DFT results

Formula  Space group  Theory  Result  observed
In5P3As2  I-4m2  PET-OMat-S (machine-learned potential)  elastic constant C44 38.31 GPa; Poisson's ratio (Hill average) 0.272; Vickers hardness (empirical estimate) 4.376 GPa; longitudinal speed of sound in a polycrystal 4.344 km/s; transverse speed of sound in a polycrystal 2.432 km/s; elastic Debye temperature 266.4 K  -
Mo₃Mn₃Pt₂  No. 187  MACE-MPA-0 (machine-learned potential)  elastic constant C44 68.45 GPa; Poisson's ratio (Hill average) 0.307  -
ordered Mo₀.₅W₀.₅Si₂  No. 129  PET-MAD-S 1.6 (machine-learned potential)  elastic constant C44 188.2 GPa  -
Sn2GeSi  P3m1  PET-OMat-S (machine-learned potential)  elastic constant C44 21.95 GPa; Poisson's ratio (Hill average) 0.270; Vickers hardness (empirical estimate) 3.868 GPa  -
calcite-type scandium orthoborate  -  DFT-PBE  elastic constant C44 73.05 GPa; Poisson's ratio (Hill average) 0.288; longitudinal speed of sound in a polycrystal 8.873 km/s; transverse speed of sound in a polycrystal 4.839 km/s; elastic Debye temperature 739.6 K  -
TiNi₄As₂  No. 136  PET-OMat-S (machine-learned potential)  elastic constant C44 64.83 GPa; highest zone-centre vibration of the computed cell 315.8 cm⁻¹; Poisson's ratio (Hill average) 0.356; longitudinal speed of sound in a polycrystal 5.469 km/s; transverse speed of sound in a polycrystal 2.584 km/s; elastic Debye temperature 368.9 K  -
Zn₅CdS₂Se₄  No. 146  MACE-MPA-0 (machine-learned potential)  elastic constant C44 20.79 GPa; highest zone-centre vibration of the computed cell 262.5 cm⁻¹; energy of mixing from Cd3SSe2 and Zn3SSe2 in the R3 structure 14.9 meV/atom; Poisson's ratio (Hill average) 0.312; longitudinal speed of sound in a polycrystal 4.281 km/s; transverse speed of sound in a polycrystal 2.236 km/s  -
VCoSi  F-43m  DFT (LDA)  elastic constant C44 121.9 GPa  -
Cd2SeTe  P3m1  DFT-PBEsol  elastic constant C44 11.76 GPa; Poisson's ratio (Hill average) 0.360; longitudinal speed of sound in a polycrystal 3.336 km/s; transverse speed of sound in a polycrystal 1.558 km/s; elastic Debye temperature 166.1 K  -
MgSnBi2  R3m  SevenNet-l3i5 (machine-learned potential)  elastic constant C44 4.43 GPa  -
ordered GeTe₀.₂₅Se₀.₇₅  No. 160  DFT (LDA)  elastic constant C44 41.68 GPa; highest zone-centre vibration of the computed cell 153.5 cm⁻¹; energy of mixing from GeTe and GeSe in the R3m structure 24.18 meV/atom; Poisson's ratio (Hill average) 0.228; longitudinal speed of sound in a polycrystal 3.959 km/s; transverse speed of sound in a polycrystal 2.352 km/s  -
Ga3Al3As5Sb  P3m1  GFN1-xTB (tight binding)  elastic constant C44 19.73 GPa; Poisson's ratio (Hill average) 0.327; Vickers hardness (empirical estimate) 3.621 GPa  -
Ga4AlP2As3  R3m  PET-OMat-S+D3(BJ) (machine-learned potential)  elastic constant C44 37.19 GPa; Poisson's ratio (Hill average) 0.257; Vickers hardness (empirical estimate) 6.404 GPa; longitudinal speed of sound in a polycrystal 5.357 km/s; transverse speed of sound in a polycrystal 3.064 km/s; elastic Debye temperature 362.9 K  -
MnFeNi  No. 156  MEAM (force field)  elastic constant C44 43.64 GPa; Poisson's ratio (Hill average) 0.349; longitudinal speed of sound in a polycrystal 5.458 km/s; transverse speed of sound in a polycrystal 2.631 km/s; elastic Debye temperature 387.3 K  -
antiferrodistortive strontium titanium trioxide  -  DFT-r2SCAN  elastic constant C44 84.38 GPa; Poisson's ratio (Hill average) 0.269; longitudinal speed of sound in a polycrystal 7.936 km/s; transverse speed of sound in a polycrystal 4.462 km/s; elastic Debye temperature 647.2 K  Debye temperature 515 K (single crystal, calorimetric, relaxation calorimetry); SrTiO3 (Pm-3m): Poisson's ratio 0.236; SrTiO3 (perovskite structure, Pm-3m): longitudinal speed of sound 8.03 km/s (polycrystal); SrTiO3 (perovskite, Pm-3m): transverse speed of sound 4.77 km/s (isotropic aggregate value)
BiSbSeTe2  R3m  PET-OMat-S+D3(BJ) (machine-learned potential)  elastic constant C44 31.37 GPa; Poisson's ratio (Hill average) 0.284  -
Pb6S5Se  P-3m1  PET-OMat-S (machine-learned potential)  elastic constant C44 40.35 GPa; Poisson's ratio (Hill average) 0.272; longitudinal speed of sound in a polycrystal 3.323 km/s; transverse speed of sound in a polycrystal 1.859 km/s; elastic Debye temperature 204.0 K  -
InGa2Sb3  I-4m2  PET-MAD-S 1.6 (machine-learned potential)  elastic constant C44 33.51 GPa; Poisson's ratio (Hill average) 0.264; Vickers hardness (empirical estimate) 3.843 GPa; longitudinal speed of sound in a polycrystal 3.781 km/s; transverse speed of sound in a polycrystal 2.142 km/s; elastic Debye temperature 225.9 K  -
ordered ZnSe₀.₅S₀.₅  No. 115  Stillinger-Weber (force field)  elastic constant C44 46.01 GPa; Poisson's ratio (Hill average) 0.316; longitudinal speed of sound in a polycrystal 5.297 km/s; transverse speed of sound in a polycrystal 2.746 km/s; elastic Debye temperature 329.2 K  -
HfZr₅N₆  No. 187  MACE-MPA-0 (machine-learned potential)  elastic constant C44 114.8 GPa; Poisson's ratio (Hill average) 0.249  -
ordered Hf₀.₇₅Zr₀.₂₅N  No. 166  PET-OMat-S (machine-learned potential)  elastic constant C44 165.9 GPa; Poisson's ratio (Hill average) 0.270; longitudinal speed of sound in a polycrystal 5.960 km/s; transverse speed of sound in a polycrystal 3.344 km/s; elastic Debye temperature 487.1 K  -
Ti₂MnCo  No. 123  DFT-PBE  elastic constant C44 59.75 GPa; largest spin moment on one atom 0.376 μB  -
FeRhSi  No. 189  SevenNet-l3i5 (machine-learned potential)  elastic constant C44 64.79 GPa; highest zone-centre vibration of the computed cell 406.6 cm⁻¹; Poisson's ratio (Hill average) 0.372; longitudinal speed of sound in a polycrystal 5.427 km/s; transverse speed of sound in a polycrystal 2.452 km/s; elastic Debye temperature 345.1 K  -
Cd3GeS4  R3m  MACE-MPA-0 (machine-learned potential)  elastic constant C44 18.31 GPa; highest zone-centre vibration of the computed cell 236.1 cm⁻¹; energy of mixing from GeS and CdS in the R3m structure -7.234 meV/atom; Poisson's ratio (Hill average) 0.335; longitudinal speed of sound in a polycrystal 3.900 km/s; transverse speed of sound in a polycrystal 1.942 km/s  -